DFT results

When ScGe<sub>2</sub>SbTe<sub>5</sub> (P3m1) (+1.5% biaxial strain in the (0001) plane) is calculated with HSEsol, the theoretical band gap is 0.6 eV.

When unstrained Fe2O3 (α, R-3c) is measured, the ordered moment is 4.9 μB (for Fe). We ran DFT (PBEsol) on ferric oxide (R-3c) (+3% biaxial strain in the (0001) plane) and found that its spin polarisation in the vicinity of the Fermi level is -98.20 %, its largest single-site spin moment (m<sub>max</sub>) is 0.944 μB and its average in-plane normal stress (+ tensile, − compressive) is 9.868 GPa.

When Fe<sub>2</sub>BaP<sub>2</sub>I<sub>2</sub> (Immm) (+0.5% uniaxial strain along [100]) is calculated with DFT (PBEsol), the lattice constant a is 5.116 angstrom, the cell parameter along the b axis is 7.070 angstrom, the cell parameter along the c axis is 9.986 angstrom, the calculated density is 5.193 g/cm^3, the nearest-neighbor distance averaged over all atoms is 2.386 angstrom and the shortest P–neighbor distance in the first coordination shell is 2.091 angstrom.

Experimentally, KI (Fm-3m) has a band gap of 6.32 eV (from Wannier series limit, n=1 and 2 lines, optical exciton series). We ran HSE06@PBE on NaCl-type potassium iodide and found that its theoretical band gap is 4.9 eV.

Measurements on BaS (Fm-3m) find a band gap of 3.78 eV. We ran GW (G₀W₀@PBE) on barium sulfide (P6<sub>3</sub>/mmc) (started as wurtzite) and found that its theoretical band gap is 4.0 eV.

We ran EAM (force field) on TaW2Mo (P2/m) (+2.25% biaxial strain in the (001) plane) and found that its average volume per atom is 17 Å^3/atom.

We ran PET-OMAD-S (machine-learned potential) on Pb<sub>3</sub>Sn<sub>2</sub>Ge<sub>5</sub> (R3m) and found that its average volume per atom is 30 Å^3/atom.

In the lab, W0.5Mo0.5S2 (alloy, P63/mmc) shows a band gap of 1.4 eV (photoluminescence at ambient conditions). We ran HSE06@PBE on ordered W<sub>0.5</sub>Mo<sub>0.5</sub>S<sub>2</sub> (P-3m1) and found that its theoretical band gap is 1.4 eV.